At the r2SCAN+U with independent particles and r2SCAN+U's gap, at long wavelengths level, α-MoMnO4 (space group C2/m, No. 12) (gap: own, wavelength: 589, thickness: 100) shows an index of refraction n(λ → ∞) at the independent-particle level of 2.15 and a static birefringence Δn (IPA) of 0.037. Measurements on it find a refractive index of 2.11 (mean index, strongly birefringent).
According to r2SCAN+rVV10, with independent particles, orthorhombic cesium gold phosphide CsAuP (space group Cmce, No. 64) (gap: own, wavelength: 193, period: 100, width: 30, height: 150) has a Re(ñ) of the film at 193 nm of 1.33 and a thin-film extinction coefficient (k) at λ = 193 nm of 1.45.
According to a Pourbaix diagram (r2SCAN, with tabulated energies of ions and oxides), orthorhombic lead titanium oxide PbTi2O6 (space group Pbcn, No. 60) (pH: 7) has a ΔG_pbx (pH 7, 1.23 V) of 0.02 eV per atom, a fraction of atoms, not counting oxygen and hydrogen, that pass into solution or the gas phase at pH 7 and a potential of 1.23 V of 0.00 % and a V(O-containing solid products)/V(parent) at pH 7, E = 1.23 V of 1.0.
According to r2SCAN+rVV10, cubic GeO2 (space group Pa-3, No. 205) has a density of 6.76 g/cm^3, an energy relative to the most stable decomposition products of 224 meV atom⁻¹ and an atomisation energy per atom of 4.93 eV per atom. In the lab, GeO2 (rutile structure, P42/mnm) shows a density of 6.279 g/cm³ (298 K). In the lab, GeO2 (tetragonal, P42/mnm) shows a cohesive energy of 4.9919 eV per atom (0 K).